According to PET-OMat-S+D3(BJ) (machine-learned potential), WSeS [P-3m1] has a V/N of 19 Å3/atom.
According to r²SCAN, monoclinic HfTiSi4 [C2/m] has a V/N of 15 Å3/atom.
According to PBE+D3(BJ), CuSnO2 [P4mm] has a V/N of 15 Å3/atom.
According to r²SCAN, tetragonal Al2NP [P-4m2] has a V/N of 15 Å3/atom.
In experiments on In2O3 (R-3c), the volume is 12.61 Å³/atom (diffraction). At the GGA-PBEsol level, rhombohedral In2O3 shows a V/N of 13 Å3/atom.
At the r2SCAN+D3(BJ)-ATM level, ScIn2AlO6 [Cm] shows a V/N of 12 Å3/atom.
According to SevenNet-0 (machine-learned potential), orthorhombic Pb2HfZrO6 [Pmm2] has a V/N of 15 Å3/atom.
According to PET-OMat-S (machine-learned potential), rhombohedral LiYS2 [R-3m] has a V/N of 20 Å3/atom.